Calculated properties

At the HSE06 level, ScPdP in P-62m shows a calculated band gap of 0.00 eV.
According to r²SCANh, monoclinic Pb₃Sn₃SeS₅ in Cm has a calculated band gap of 1.07 eV.
At the HSE06 level, tetragonal cadmium mercury telluride (Cd₄HgTe₅) in I-4m2 shows a calculated band gap of 1.12 eV. When Cd4HgTe5 (alloy, F-43m) is measured, the band gap is 1.05 eV (300 K, optical transmission).
At the BLYP level, trigonal hafnium platinum oxide (HfPt₂O₆) in P-31m shows a calculated band gap of 1.35 eV.
At the HSE06 level, Ba4TeSI2 in P2/m shows a calculated band gap of 0.00 eV.
According to LDA, wurtzite CdTe in P6₃mc (ε_[0001] = +0.5%, uniaxial) has a volume of 33.0 Å³ per atom. In the lab, unstrained CdTe (F-43m) shows a volume of 34.01 Å³/atom (diffraction).
At the r²SCAN level, tetragonal potassium cobalt oxide (KCoO₂) in P4/nmm (+2% (001) biaxial strain) (remark: not the ground state) shows a volume of 14.7 Å³ per atom. Experimentally, unstrained KCoO2 (P4/nmm) has a volume of 14.36 Å³/atom (diffraction).
At the r²SCAN level, trigonal scandium hafnium nitride (Sc₂HfN₃) in P-3m1 shows a lattice constant a of 3.185 Å, a lattice constant c of 7.808 Å, a density of 7.514 g/cm³ and a mean distance to the nearest neighbour of 2.236 Å.
At the GGA-PBEsol level, monoclinic PbBiO₂F in P2₁/m (ε_[001] = +0.75%, uniaxial) shows a volume of 18.1 Å³ per atom.
According to LAK, monoclinic lead tin selenide (Pb₃SnSe₄) in C2/m has a volume of 30.9 Å³ per atom.
At the r²SCAN+D3(BJ)-ATM+SOC level, rhombohedral beryllium cadmium zinc sulfide (BeCdZn₂S₄) in R3m shows a formation energy of -0.97 eV per atom.
At the Tersoff (force field) level, wurtzite ZnO (-3% (10-10) biaxial strain) shows an energy relative to the unstrained cell of 10.08 meV/atom and a mean in-plane stress, positive in tension of -3.883 GPa.